formula; space group; case; theory; remark; result; observed
TbRh₂Ge₂; I4/mmm, #139; -; PBEsol+SOC; -; magnetic moment 1.17 μB per atom; saturation moment per atom 1.76 μB (in a saturating field, 1.5 K, extraction magnetometry)
Sc₂Co₂Zn(100) surface; Immm, #71; film 7.9 angstroms in thickness; r2SCAN+rVV10; -; surface energy σ 2.00 J/m²; -
La6CO5; C2/m; neutral O vacancy (site 3 of 3), 36-atom cell, from the pure elements; GGA-PBEsol; -; formation energy 6.53 eV; -
LaO₂; P1̄, #2; -; r2SCAN meta-GGA; -; ΔE_f -3.03 eV/atom; -
MgAg₂GeSe₄(100) surface; I4̄, #82; film 5.9 angstroms in thickness; GGA-PBEsol; -; "average nearest-neighbor distance ⟨d_NN⟩ 2.438 Å; height difference between the highest and lowest nuclei in the film 4.374 Å; shortest interatomic contact 2.351 Å"; -
K₂ThAu₂Te₄; C2/m, #12; -; GGA-PBEsol; -; ΔE_f -0.83 eV/atom; -
Hf₂Sn(001) surface; I4/mmm, #139; film 9.6 angstroms in thickness; vdW-DF-C09; -; E_vac − E_F 3.39 eV; -
Pb₂AlTaO₆; R3̄, #148; zinc atom occupying an aluminum lattice site, site fraction 1/4; GGA-PBEsol; doubtful; ΔE_sub 5.93 eV; -
Pd₈Au₂Te(100) surface; C2/m, #12; film 20.6 angstroms in thickness; HSE06 hybrid DFT; -; theoretical band gap 0.00 eV; -
Co₂NiCu(112̄0) surface; P3m1, #156; film 6.2 angstroms in thickness; r2SCAN meta-GGA; -; "electronic density of states near the Fermi level (within about 0.2 eV) 0.767 states/eV per atom; spin polarization P close to the Fermi level -60.70 %; largest local magnetic moment (spin contribution) 2.134 μB"; -
ScFe₂GeC; Cmcm, #63; -; r2SCAN meta-GGA; -; "calculated density 6.286 g/cm³; average nearest-neighbor distance ⟨d_NN⟩ 2.013 Å; length of lattice vector a 3.415 Å; b 10.69 Å; c-axis length 6.987 Å; mean separation ⟨d⟩ between germanium and its 6 closest neighbors 2.360 Å"; -
chalcopyrite CuBS₂; -; selenium atom occupying a copper lattice site, site fraction 1/8; r2SCAN meta-GGA; -; ΔE_sub 4.09 eV; -
Pd₂Sb; Cc, #9; arsenic atom occupying an antimony lattice site (9-fold site), site fraction 1/12; r2SCAN meta-GGA; -; "length of lattice vector a 3.456 Å; b 17.45 Å; c-axis length 6.935 Å; ⟨d⟩ from the doped site to its 9 NNs 2.663 Å; volume change per atom -0.908 %"; -
W₂Ti₃V₃Si₈; Pmm2, #25; molybdenum atom occupying a tungsten lattice site (next to 6 Si, 2 Ti and 4 W), site fraction 1/4; HSE03; -; electronic density of states near the Fermi level (within about 0.4 eV) 0.424 states/eV per atom; -
Au₆AgIn₂; -; (100) thin film, ~9 Å thick, outermost In replaced by Sn; GGA-PBEsol; -; "average nearest-neighbor distance ⟨d_NN⟩ 2.798 Å; geometric thickness (center to center of the outermost atoms) 7.552 Å; distance from a substituted site to the nearest host atom in the film 2.795 Å"; -
Sc₃Rh₂PdGa₃; P31m, #157; neutral antisite scandium on the gallium sublattice, 27-atom supercell, referenced to the pure elements; PET-OMat-S (machine-learned potential); -; formation energy 0.43 eV; -
In₆Ga₂Bi(010) surface; C2/m, #12; film 9.4 angstroms in thickness; HISS; doubtful; electronic density of states near the Fermi level (within about 0.2 eV) 0.375 states/eV per atom; -
Mg₃SeS₂; Pm, #6; -; HSE06 hybrid DFT; -; theoretical band gap 4.03 eV; -
La2Ir2Ga3; C2/m; -; optB88-vdW; -; electronic density of states near the Fermi level (within about 0.4 eV) 0.592 states/eV per atom; -
Y₄SiAs₂Se(100) surface; I4̄m2, #119; film 8.6 angstroms in thickness; r2SCAN meta-GGA; -; electronic density of states near the Fermi level (within about 0.2 eV) 0.102 states/eV per atom; -
PtPdV₆Si₄; Pm, #6; -; r2SCAN meta-GGA; -; V/N 13.4 Å³/atom; -
WMo₃Se₃Te₅; P1, #1; -; r2SCAN+rVV10; -; "length of lattice vector a 3.450 Å; b 5.976 Å; c-axis length 14.24 Å"; -
K3InP2; Ibam; Ga substituting for In, 25% Ga; DD-RSH-CAM; doubtful: differences from other cells or methods may come from unequal k-meshes, smearings or other settings; "theoretical widest gap in the density of states around E_F 1.833 eV; theoretical HOMO-LUMO gap 1.833 eV"; -
CaSb₂O₄; C2/m, #12; -; r2SCAN+D3(BJ); -; orientationally averaged effective hole mass (harmonic average) 1.531 m0; -